Calculated properties

crystal & space group & system & expt. & method & E$_{f}$ [eV/atom] \\
\hline
Li8SnAs & P-3m1 & - & - & DFT (PBE) & -0.45 \\
monoclinic LaCaNaSb$_{2}$ & P2$_{1}$/m & - & - & r2SCAN meta-GGA & -1.12 \\
ThNi2H6 & P6/mmm & - & - & r2SCAN meta-GGA & -0.40 \\
RbEuGdF6 & P-6 & - & - & DFT (PBE) & -3.67 \\
orthorhombic Ti$_{3}$O$_{2}$ & Cmmm & - & - & DFT (PBE) & -2.01 \\
orthorhombic CrCo$_{2}$Br$_{6}$ & Pnn2 & - & - & r²SCAN+U+rVV10 & -0.72 \\
monoclinic VTh$_{2}$S$_{5}$ & C2/c & - & - & r2SCAN meta-GGA & -2.07 \\
GdAlSi & I41md & - & - & r2SCAN meta-GGA & -0.66 \\
tetragonal PbCs & P4$_{2}$/n & - & - & r2SCAN meta-GGA & -0.22 \\
cubic ZrMgF$_{6}$ & - & - & - & r2SCAN meta-GGA & -3.99 \\
cubic Sn$_{12}$Rh$_{4}$La & Im-3 & - & - & r2SCAN meta-GGA & -0.32 \\
orthorhombic Zn$_{2}$RhLa & Pnma & nonmagnetic calculation & - & r2SCAN meta-GGA & -0.63 \\
tetragonal Al$_{2}$SrSi$_{2}$ & I4/mmm & - & - & r2SCAN meta-GGA & -0.29 \\
triclinic Zn$_{4}$Cs$_{3}$Sb$_{5}$O$_{18}$ & P-1 & - & - & r²SCAN+rVV10 & -1.69 \\
orthorhombic PdCs$_{2}$Br$_{5}$ & Cmcm & - & - & r²SCAN+rVV10 & -1.24 \\
KVWBr6 & P3 & - & - & r²SCAN+U & -1.12 \\
cubic Ru$_{7}$U$_{4}$Ge$_{6}$ & Im-3m & - & - & r2SCAN meta-GGA & -0.58 \\
orthorhombic Pd$_{3}$Rb$_{2}$Se$_{4}$ & Fmmm & - & - & r²SCAN+rVV10 & -0.81 \\
cubic TaScCs$_{2}$Te$_{6}$ & Fm-3m & - & - & r2SCAN meta-GGA & -0.80 \\
cubic Pd$_{2}$CaSb & Fm-3m & - & - & DFT (PBE) & -0.69 \\
SrRhPdAs2 & I-4m2 & - & - & r2SCAN meta-GGA & -0.80 \\
rhombohedral Pt$_{7}$Yb$_{2}$Rb$_{2}$ & R-3m & - & - & r2SCAN meta-GGA & -0.70 \\
orthorhombic Mn$_{2}$CoCs$_{2}$S$_{4}$ & C222 & - & - & r2SCAN meta-GGA & -1.15 \\
trigonal WVGdO$_{6}$ & P312 & - & - & r2SCAN meta-GGA & -2.86 \\
orthorhombic La$_{2}$SbO$_{2}$ & Cmce & - & - & DFT (PBE) & -2.71 \\
LiFePO5 & C2/m & - & - & r²SCAN+U & -2.03 \\
cubic Co$_{2}$Sc & Fd-3m & - & formation enthalpy = -97.5 kJ/mol (give or take 0.022, by direct synthesis calorimetry) & r2SCAN meta-GGA & -0.28 \\
monoclinic NdSbO$_{4}$ & P2$_{1}$/c & - & - & r2SCAN meta-GGA & -2.55 \\
tetragonal Al$_{2}$PtIr & P4/mmm & - & - & r2SCAN meta-GGA & -1.00 \\
TiOF2 & P-6m2 & - & - & r²SCAN+U & -3.50 \\
tetragonal Ce$_{3}$BaO$_{4}$Cl$_{4}$ & P4mm & - & - & r²SCAN+D3 & -3.36 \\
orthorhombic Al$_{2}$VO$_{6}$H$_{3}$ & P2$_{1}$2$_{1}$2$_{1}$ & - & - & r²SCAN+U+rVV10 & -2.36 \\